First-principles data

In the lab, CdGa2S4 (I-4) at ambient pressure shows a band gap of 3.44 eV. With HSE03, we obtain for defect chalcopyrite CdGa2S4 (space group I-4) (at 3 GPa) a theoretical bandgap energy of 3.30 eV.